Q: What does PET-MAD-S 1.6 (machine-learned potential) give for the Ta-Ru-Al compound TaRuAl in I4mm, no. 107?
A: The average volume per atom is 15.2 Å3/atom.

Q: What does B3LYP give for Ba$_{4}$AsSe$_{2}$I in P2/m, no. 10?
A: The average volume per atom is 40.7 Å3/atom.

Q: What does r2SCAN meta-GGA give for Cs$_{4}$Mg$_{2}$Cd$_{2}$As$_{3}$P in Fmm2, no. 42?
A: The average volume per atom is 31.0 Å3/atom.

Task: estimate the r2SCAN meta-GGA result for BAl$_{6}$Sb$_{6}$As in R3m, no. 160.
Answer: average volume per atom 26.9 Å3/atom

Q: What does r2SCAN meta-GGA give for the V-Mn-Al compound VMnAl in I4mm, no. 107?
A: The average volume per atom is 12.6 Å3/atom.

Q: What does DFT-LDA give for the Hf-Rh-Ni-Sn compound HfRhNiSn in F$\bar{4}$3m, no. 216?
A: The average volume per atom is 15.5 Å3/atom.

Q: What does r2SCAN+D4 give for indium gallium arsenide (InGa$_{4}$As$_{5}$) in I$\bar{4}$m2, no. 119?
A: The average volume per atom is 23.6 Å3/atom.

Task: estimate the r2SCAN+D3(BJ) result for TaNbSb2O10 in Amm2.
Answer: average volume per atom 16.7 Å3/atom

Q: What does MACE-MPA-0 (machine-learned potential) give for Cu2CrO2 in P-3m1 (remark: not the ground state)?
A: The average volume per atom is 11.8 Å3/atom.

Task: estimate the vdW-DF2 result for the Ca-Cu-Ga compound CaCu$_{2}$Ga$_{3}$ in P6/mmm, no. 191.
Answer: average volume per atom 19.3 Å3/atom

Q: What does DFT (PBEsol) give for the Mg-Zr-Rh compound MgZr$_{2}$Rh in P4mm, no. 99 (external pressure of 3 GPa)?
A: The average volume per atom is 18.6 Å3/atom.

Q: What does PET-OMat-S (machine-learned potential) give for Pd2Te in P63/mmc?
A: The average volume per atom is 19.9 Å3/atom.

Task: estimate the rev-vdW-DF2 result for InGaPSb in Pm, no. 6.
Answer: average volume per atom 27.6 Å3/atom

Experiment gives ZrTiSe4 (P2/m) a volume of 23.13 Å³/atom (diffraction).
Q: What does DFT-LDA give for zirconium titanium selenide (ZrTiSe$_{4}$) in P2/m, no. 10?
A: The average volume per atom is 21.6 Å3/atom.

Q: What does r2SCAN+rVV10 give for NiSe$_{6}$Br$_{2}$ in P$\bar{1}$, no. 2?
A: The average volume per atom is 26.0 Å3/atom.

Task: estimate the AM05 result for the Mg-Y-Au-Cd compound MgYAu$_{2}$Cd$_{2}$ in P$\bar{3}$m1, no. 164.
Answer: average volume per atom 20.6 Å3/atom